Computed values

Task: estimate the DFT-PBEsol result for SnLa3I3 (I4_132) (compare: elements).
Answer: GGA-PBEsol bandgap Eg 0.00 eV

Task: estimate the DFT-PBEsol result for PtLaGe (I4_1md) (compare: elements).
Answer: GGA-PBEsol bandgap Eg 0.00 eV
As measured, PtLaGe (I41md) has a band gap of 0 eV (tI12 (LaPtSi type), a metal, no gap).

Q: What does DFT-PBEsol give for NdFe6Ga6 (Immm) (compare: mixture) (remark: 4f levels left out)?
A: The GGA-PBEsol bandgap Eg is 0.00 eV.

Task: estimate the DFT-PBEsol result for Al2Ca4Si2O11 (C2) (compare: mixture).
Answer: GGA-PBEsol bandgap Eg 4.77 eV

Q: What does DFT-PBEsol give for TiP2 (Pnma) (compare: mixture)?
A: The GGA-PBEsol bandgap Eg is 0.00 eV.

Q: What does DFT-PBEsol give for CuBeGaSe3 (Cm) (compare: mixture)?
A: The GGA-PBEsol bandgap Eg is 0.65 eV.

Task: estimate the DFT-PBEsol result for In2Au (Fm-3m) (compare: elements).
Answer: GGA-PBEsol bandgap Eg 0.00 eV
Experimentally, it has a band gap of 0 eV (a metal, no gap).

Q: What does DFT-PBEsol give for α-ThSi2-type LaGe2 (I41/amd) (compare: elements)?
A: The GGA-PBEsol bandgap Eg is 0.00 eV.
As measured, it has a band gap of 0 eV (ThSi2 type (tI12), a metal, no gap).